Q: What does DFT-PBE give for MoIr in R-3m, rhombohedral?
A: The near-Fermi-level density of states (DOS, window half-width ≈ 0.2 eV) is 0.824 states/eV per atom, the mean Fermi speed is 6.228 10⁵ m/s and the total-energy difference E − E_P-3m1 is -223.3 meV/atom.

Q: What does GW (G0W0@PBEsol) give for GeSi5 in P3m1, trigonal?
A: The computed VBM–CBM gap is 1.02 eV.

Task: estimate the SevenNet-0 (machine-learned potential) result for a 2D slab of copper(II) oxide (CuO) (remark: doubtful; without LO-TO splitting).
Answer: highest Γ-point phonon frequency 479 cm^-1

Task: estimate the rVV10 result for Zr2SeTe3 in P3m1 (remark: without LO-TO splitting).
Answer: highest Γ-point phonon frequency 219 cm^-1

Q: What does PET-MAD-S 1.6 (machine-learned potential) give for AuSbAsI in R3m, rhombohedral?
A: The elastic tensor component C11 is 41.60 GPa, the elastic tensor component C12 is 19.50 GPa, the elastic tensor component C13 is 12.13 GPa, the elastic tensor component C33 is 35.46 GPa and the elastic tensor component C44 is -2.64 GPa.

Q: What does SevenNet-0 (machine-learned potential) give for Li2HfWO6 in R3, rhombohedral?
A: The polycrystalline shear modulus in the Voigt-Reuss-Hill approximation is 74.26 GPa, the Hill Young's modulus E_H is 184.7 GPa, the elastic tensor component C11 is 207.1 GPa, the elastic tensor component C12 is 53.15 GPa, the elastic tensor component C13 is 86.44 GPa and the elastic tensor component C33 is 220.3 GPa.

Q: What does DFT (LDA) give for Cu2NI in I-4m2, tetragonal (at 6 GPa)?
A: The unit cell dimension a is 3.490 angstrom, the length of lattice vector c is 11.63 angstrom, the ρ_calc is 6.283 g/cm³, the mean nearest-neighbour distance is 1.970 angstrom, the minimum first-shell coordination distance d_min of I is 2.513 angstrom and the first-shell I bond distance (max.) is 2.513 angstrom.

Task: estimate the DFT-PBEsol result for MnFe2Co2Ni7 in Amm2 (-1.2% biaxial strain in the (001) plane).
Answer: near-Fermi-level density of states (DOS, window half-width ≈ 0.4 eV) 0.919 states/eV per atom, spin polarization around the Fermi energy -23.46 %, highest spin magnetic moment among all atomic sites 2.960 μ_B, strain energy 4.663 meV/atom and mean in-plane stress (negative in compression) -5.887 GPa

Q: What does DFT (LDA) give for ordered PbS0.5Se0.5 in P4/mmm, tetragonal?
A: The cell volume per atom is 25.8 Å³/atom.

Q: What does GFN1-xTB (tight binding) give for Bi2Se in I41/amd, tetragonal (+1.5% uniaxial strain along [001])?
A: The strain energy is 1.769 meV/atom and the stress along the uniaxial loading direction (positive for tension) is 1.213 GPa.

Task: estimate the PBE0@PBE result for Cd3SeTe2 in P3m1, trigonal (+1% uniaxial strain along [1-100]).
Answer: computed VBM–CBM gap 1.57 eV

Q: What does DFT (LDA) give for indium monotelluride (InTe) in R3m, rhombohedral?
A: The minimum optical phonon frequency ω_min at the Γ point (imaginary modes negative) is 33.94 cm^-1.

Q: What does DFT-PBE give for ordered InAs0.5Sb0.5 in P-4m2, tetragonal (at 4.5 GPa)?
A: The computed VBM–CBM gap is 0.00 eV.
Measurements on InAs0.5Sb0.5 (alloy, zinc blende, F-43m) find a band gap of 0.11 eV (film, 5 K, magneto-infrared transmission).

Task: estimate the r2SCAN+rVV10 result for W5Co in Cmmm.
Answer: magnetization M 0.38 μB/atom

Task: estimate the DFT-PBEsol result for LuCoTeSe in P3m1, trigonal.
Answer: computed VBM–CBM gap 0.00 eV

Task: estimate the PBE+D3(BJ) result for In3Sb2As in P3m1, trigonal.
Answer: cell volume per atom 33.1 Å³/atom